With LDA, we obtain for Ti2NbVSi4 in Pmmm (-4.5% biaxial strain parallel to (010)) a D(E) averaged from about 0.2 eV below to about 0.2 eV above EF of 0.452 states/eV per atom. With r2SCAN, we obtain for TiNi5Cu2 in I4/mmm (-1.6% biaxial strain parallel to (001)) (remark: doubtful: the average over energy may be far from the value at the Fermi level itself, and can even change the other way) a D(E) averaged from about 0.2 eV below to about 0.2 eV above EF of 0.722 states/eV per atom. With r2SCAN, we obtain for Sc2Ga3 in Immm (+1.5% equibiaxial strain in (100), other strain components zero) a D(E) averaged from about 0.2 eV below to about 0.2 eV above EF of 0.653 states/eV per atom, a ΔE vs. the undeformed cell of 4.775 meV per atom and an average in-plane normal stress (+ tensile, − compressive) of 2.868 GPa. Calculations on Cu3SbTe4 in I-42m (+3% equibiaxial strain in (001), other strain components zero) with HSE06 yield a D(E) averaged from about 0.2 eV below to about 0.2 eV above EF of 0.132 states/eV per atom. With WC, we obtain for Nb4Li3 in P6/mmm a D(E) averaged from about 0.2 eV below to about 0.2 eV above EF of 1.067 states/eV per atom. Calculations on Ga2Se2Te in R3m (same cell size and shape as Sb2Se2Te) with LDA yield a D(E) averaged from about 0.2 eV below to about 0.2 eV above EF of 0.420 states/eV per atom. Calculations on Au2TeS in Cmc21 with r2SCAN (remark: doubtful: it relaxed to a cell whose proportions differ from the given one's by over 8%) yield a D(E) averaged from about 0.2 eV below to about 0.2 eV above EF of 0.151 states/eV per atom. With r2SCAN, we obtain for Al5Sc3 in Cmmm (same cell size and shape as Mg5Sc3) a D(E) averaged from about 0.2 eV below to about 0.2 eV above EF of 0.617 states/eV per atom. Calculations on Pd6IrPt in P4/mmm with r2SCAN yield a D(E) averaged from about 0.2 eV below to about 0.2 eV above EF of 1.607 states/eV per atom. Calculations on Nb2Co in P-3m1 (-3% biaxial strain parallel to (0001)) with WC yield a D(E) averaged from about 0.2 eV below to about 0.2 eV above EF of 0.876 states/eV per atom, a near-EF spin polarization of 25.59 %, a maximum local spin moment of 0.869 Bohr magnetons, a MAE per atom (> 0 for easy axis) of 0.021 meV per atom, a K_MCA (> 0 for an easy axis) of 0.224 MJ/m³ and an orbital magnetic moment of the most magnetic element of 0.051 Bohr magnetons. With optB86b-vdW, we obtain for Ti4AuC2As in P-6m2 a D(E) averaged from about 0.2 eV below to about 0.2 eV above EF of 0.748 states/eV per atom. Calculations on Nb2C in P-3m1 with r2SCAN yield a D(E) averaged from about 0.2 eV below to about 0.2 eV above EF of 0.335 states/eV per atom. With r2SCAN+rVV10+SOC, we obtain for CaPdSi2Ge in I4mm a D(E) averaged from about 0.2 eV below to about 0.2 eV above EF of 0.284 states/eV per atom. With r2SCAN+D4, we obtain for ordered Zn4Al0.5Ga0.5 in C2/m (-1% biaxial strain parallel to (001)) a D(E) averaged from about 0.2 eV below to about 0.2 eV above EF of 0.272 states/eV per atom and an average in-plane normal stress (+ tensile, − compressive) of -1.391 GPa. With PBEsol, we obtain for ordered NiGe0.4Si0.6 in P2/m a D(E) averaged from about 0.2 eV below to about 0.2 eV above EF of 0.409 states/eV per atom. Calculations on δ′-Ti2N in I41/amd (+0.75% biaxial strain parallel to (110)) with PBEsol yield a D(E) averaged from about 0.2 eV below to about 0.2 eV above EF of 0.412 states/eV per atom, a ΔE vs. the undeformed cell of 1.191 meV per atom and an average in-plane normal stress (+ tensile, − compressive) of 2.211 GPa. Calculations on Fe2PdAl2B2 in Cmmm (-0.8% biaxial strain in the (001) plane) with PBEsol yield a D(E) averaged from about 0.2 eV below to about 0.2 eV above EF of 0.439 states/eV per atom, a near-EF spin polarization of -0.08 %, a maximum local spin moment of 1.025 Bohr magnetons, a ΔE vs. the undeformed cell of 1.619 meV per atom and an average in-plane normal stress (+ tensile, − compressive) of -3.141 GPa. With LDA, we obtain for Hf6TlGaN in F-43m a D(E) averaged from about 0.2 eV below to about 0.2 eV above EF of 0.870 states/eV per atom. Calculations on In4NSb3 in R3m (at 1.5 GPa) with r2SCAN yield a D(E) averaged from about 0.2 eV below to about 0.2 eV above EF of 0.155 states/eV per atom. Calculations on Ca4CdSn2 in R-3m (under 8 GPa) with r2SCAN yield a D(E) averaged from about 0.2 eV below to about 0.2 eV above EF of 0.249 states/eV per atom. Calculations on PdCu5Sn2 in Pmm2 with HSE12s yield a D(E) averaged from about 0.2 eV below to about 0.2 eV above EF of 0.238 states/eV per atom. Calculations on PdAl in Cmcm (same cell size and shape as AuAl) with r2SCAN yield a D(E) averaged from about 0.2 eV below to about 0.2 eV above EF of 0.390 states/eV per atom and a mean Fermi velocity ⟨vF⟩ of 8.268 10⁵ m/s. With r2SCAN, we obtain for MnCoGe in P63/mmc a D(E) averaged from about 0.2 eV below to about 0.2 eV above EF of 0.387 states/eV per atom, a near-EF spin polarization of -1.22 % and a maximum local spin moment of 3.663 Bohr magnetons. When it is measured, the ordered moment is 2.4 μB (hexagonal Ni2In-type, for Mn, NMR). Calculations on Fe3Ir in P4/mmm with WC yield a D(E) averaged from about 0.2 eV below to about 0.2 eV above EF of 0.806 states/eV per atom, a mean Fermi velocity ⟨vF⟩ of 3.048 10⁵ m/s, a near-EF spin polarization of 3.77 % and a maximum local spin moment of 2.667 Bohr magnetons. Calculations on V3Pt in Pm-3m with LDA yield a D(E) averaged from about 0.2 eV below to about 0.2 eV above EF of 1.565 states/eV per atom and a mean Fermi velocity ⟨vF⟩ of 2.773 10⁵ m/s. With HSE12, we obtain for Ti3Sn in Pm-3m a D(E) averaged from about 0.2 eV below to about 0.2 eV above EF of 0.562 states/eV per atom and a mean Fermi velocity ⟨vF⟩ of 3.859 10⁵ m/s. Calculations on GdPd2Si2 in I4/mmm (-1.5% uniaxial strain along [001]) with HSE06 yield a D(E) averaged from about 0.2 eV below to about 0.2 eV above EF of 0.342 states/eV per atom, a near-EF spin polarization of -3.91 % and a maximum local spin moment of 7.095 Bohr magnetons. Calculations on VNbWRu3 in P4mm with PBEsol yield a D(E) averaged from about 0.2 eV below to about 0.2 eV above EF of 0.977 states/eV per atom. Calculations on In4BaAs2 in R-3m (same cell size and shape as Li4BaAs2) with r2SCAN+rVV10 yield a D(E) averaged from about 0.2 eV below to about 0.2 eV above EF of 0.592 states/eV per atom. Calculations on NbPd2Al in P63/mmc with MS-B86bl yield a D(E) averaged from about 0.2 eV below to about 0.2 eV above EF of 0.651 states/eV per atom. Calculations on Ti2ZrRuN4 in P-6m2 (under 9 GPa) with r2SCAN yield a D(E) averaged from about 0.2 eV below to about 0.2 eV above EF of 0.689 states/eV per atom. Calculations on Sr2Ir4InGe3 in P-4m2 (same cell size and shape as Ca2Ir4InGe3) with mBEEF yield a D(E) averaged from about 0.2 eV below to about 0.2 eV above EF of 0.422 states/eV per atom.